Computed values

Compound	Symmetry	Case	Functional	Remark	Result	experiment
KAg2FeV2O8	P-3	neutral antisite K on the Ag sublattice, 42-atom host supercell	HISS	not the ground state	calculated widest band gap in the vicinity of the Fermi level 3.919 eV; calculated E_LUMO − E_HOMO 3.919 eV; cell spin magnetic moment 15 μB; maximum local spin moment 4.250 μB	-
SrMoGeO5	C2/c	neutral H at an interstitial site, 32-atom host supercell	DFT-HSE06	-	calculated widest band gap in the vicinity of the Fermi level 0.955 eV; calculated E_LUMO − E_HOMO 0.955 eV; cell spin magnetic moment 9 μB; maximum local spin moment 1.632 μB	-
scheelite-type CaMoO4	I41/a	Sr substituting for Ca, 1 in 4	CAM-B3LYP	-	calculated widest band gap in the vicinity of the Fermi level 8.158 eV; calculated E_LUMO − E_HOMO 8.158 eV	undoped CaMoO4 (I41/a): band gap = 3.87 eV (powder, optical band gap)
YGa2AlN4	Pmm2	S substituting for N (next to 2 Al and 2 Ga), 25% S	AM05	-	calculated widest band gap in the vicinity of the Fermi level 1.006 eV; calculated E_LUMO − E_HOMO 0.000 eV	-
HgZn2SeTe2	Pm	-	DFT-HSE06	-	calculated widest band gap in the vicinity of the Fermi level 0.942 eV; calculated E_LUMO − E_HOMO 0.942 eV	-
YAgHfS4	Imma	neutral Ag-on-Y antisite, 28-atom cell	DFT-HSE06	-	calculated widest band gap in the vicinity of the Fermi level 0.873 eV; calculated E_LUMO − E_HOMO 0.354 eV	-
Li2ThTl2S4	C2/m	-	DD-RSH-CAM	-	calculated widest band gap in the vicinity of the Fermi level 2.857 eV; calculated E_LUMO − E_HOMO 2.857 eV	-
KLiZnTe2	I-4m2	-	DFT-HSE06	-	calculated widest band gap in the vicinity of the Fermi level 2.377 eV; calculated E_LUMO − E_HOMO 2.377 eV	-